Simulation summary

In the lab, unstrained CaMoO4 (I41/a) shows a highest zone-centre phonon of 879 cm⁻¹ (spontaneous Raman). GGA-PBEsol gives scheelite-type calcium molybdate (I4₁/a) (under biaxial strain of +2% in the (001) plane, other dimensions fixed) (remark: without LO-TO splitting) a top optical phonon of 865 cm⁻¹. PET-OMat-S (machine-learned potential) predicts that hexagonal VCoGe (P6₃mc) (remark: without LO-TO splitting) has a top optical phonon of 286 cm⁻¹. SevenNet-0 (machine-learned potential) predicts that FeMoB2 (Amm2) (remark: without LO-TO splitting) has a top optical phonon of 577 cm⁻¹. vdW-DF2 gives rhombohedral HfSeBr₂ (R3m) (remark: without LO-TO splitting) a top optical phonon of 291 cm⁻¹. r²SCAN gives orthorhombic IrPt₂Cu₃ (Pmmm) (remark: without LO-TO splitting) a top optical phonon of 226 cm⁻¹. SevenNet-l3i5 (machine-learned potential) predicts that orthorhombic Ni₂AgSn (Ama2) (remark: without LO-TO splitting) has a top optical phonon of 210 cm⁻¹. GGA-PBEsol gives Na2AgCuTe2 (P-6m2) (remark: without LO-TO splitting) a top optical phonon of 186 cm⁻¹. MACE-MPA-0 (machine-learned potential) gives tetragonal Ni₈Li₃ZnGe₄ (I4/mmm) (remark: without LO-TO splitting) a top optical phonon of 440 cm⁻¹. MACE-MPA-0 (machine-learned potential) predicts that tetragonal Sc₄SbS₃ (I4/mmm) (remark: without LO-TO splitting) has a top optical phonon of 340 cm⁻¹. MACE-MPA-0 (machine-learned potential) predicts that BaCdSb2 (P4/nmm) (remark: without LO-TO splitting) has a top optical phonon of 146 cm⁻¹. GGA-PBEsol gives tetragonal Fe₅Ga₄Si (P4/mmm) (remark: without LO-TO splitting) a top optical phonon of 362 cm⁻¹. In the lab, YTaO4 (M fergusonite (monoclinic)) shows a highest zone-centre phonon of 825 cm⁻¹ (Raman-active modes only, Raman spectroscopy). GGA-PBEsol gives tetragonal yttrium tantalate (P4̄m2) (remark: without LO-TO splitting) a top optical phonon of 664 cm⁻¹. PBEsol+D3 predicts that matlockite-type BaFBr (P4/nmm) (remark: without LO-TO splitting) has a top optical phonon of 275 cm⁻¹. r²SCAN gives HgMg3S4 (R3m) (remark: without LO-TO splitting) a top optical phonon of 396 cm⁻¹. In experiments on unstrained SrTiO3 (cubic perovskite, Pm-3m), the highest zone-centre phonon is 544 cm⁻¹ (single crystal, 300 K, infrared ellipsometry). GGA-PBEsol predicts that cubic perovskite strontium titanate (under biaxial strain of +2.4% in the (111) plane, other dimensions fixed) (remark: without LO-TO splitting) has a top optical phonon of 494 cm⁻¹. PET-OMAD-S (machine-learned potential) gives PbGe2Si5 (Pmm2) (remark: without LO-TO splitting) a top optical phonon of 453 cm⁻¹. MACE-MPA-0 (machine-learned potential) predicts that monoclinic Co₆Ga₂Al (C2/m) (remark: without LO-TO splitting) has a top optical phonon of 306 cm⁻¹. PET-OMat-S (machine-learned potential) gives monoclinic Mg₆S₄SeTe (Cm) (remark: without LO-TO splitting) a top optical phonon of 359 cm⁻¹. PET-OMat-S (machine-learned potential) gives tetragonal GeSi₄C₄Sn (I4̄) (remark: without LO-TO splitting) a top optical phonon of 735 cm⁻¹. In experiments on unstrained MgF2 (P42/mnm), the highest zone-centre phonon is 515 cm⁻¹ (polarized Raman scattering at room temperature). GGA-PBEsol gives tetragonal magnesium fluoride (under biaxial strain of +3% in the (110) plane, other dimensions fixed) (remark: without LO-TO splitting) a top optical phonon of 467 cm⁻¹. MACE-MPA-0 (machine-learned potential) gives cubic SbGaO₃ (Pm3̄m) (remark: without LO-TO splitting) a top optical phonon of 646 cm⁻¹. r2SCAN+D3(BJ) gives orthorhombic C₁₀H₆N₄O₄ (Fmmm) (remark: without LO-TO splitting) a top optical phonon of 3215 cm⁻¹. r²SCAN gives a sheet of WMoS3Se (+2% uniaxial strain in its plane, at right angles to a shortest lattice vector) (remark: without LO-TO splitting) a top optical phonon of 439 cm⁻¹. rVV10 gives monoclinic C₁₀H₁₀Br₄ (P2₁/c) (at 4 GPa) (remark: without LO-TO splitting) a top optical phonon of 3130 cm⁻¹. r²SCAN predicts that hexagonal FeCo₇ (P6̄m2) (remark: without LO-TO splitting) has a top optical phonon of 289 cm⁻¹. GGA-PBEsol gives cubic AgRa₂ReO₆ (Fm3̄m) (remark: without LO-TO splitting) a top optical phonon of 798 cm⁻¹. PET-MAD-S 1.6 (machine-learned potential) gives tetragonal Cs₂PbF₂Cl₄ (I4/mmm) (remark: without LO-TO splitting) a top optical phonon of 449 cm⁻¹. GGA-PBEsol predicts that orthorhombic potassium aluminate (+1.6% (001) biaxial strain) (remark: without LO-TO splitting) has a top optical phonon of 885 cm⁻¹. MACE-MPA-0 (machine-learned potential) gives Zr4Pd7Ge6 (Im-3m) (remark: without LO-TO splitting) a top optical phonon of 209 cm⁻¹. PET-MAD-S 1.6+D3(BJ) (machine-learned potential) gives trigonal FrRbNaSb (P3̄m1) (remark: without LO-TO splitting) a top optical phonon of 141 cm⁻¹. SevenNet-l3i5 (machine-learned potential) predicts that tetragonal Ru₄Pd₅ (I4/mmm) (remark: without LO-TO splitting) has a top optical phonon of 268 cm⁻¹. GGA-PBEsol gives NbWMn2 (Fm-3m) (remark: without LO-TO splitting) a top optical phonon of 249 cm⁻¹.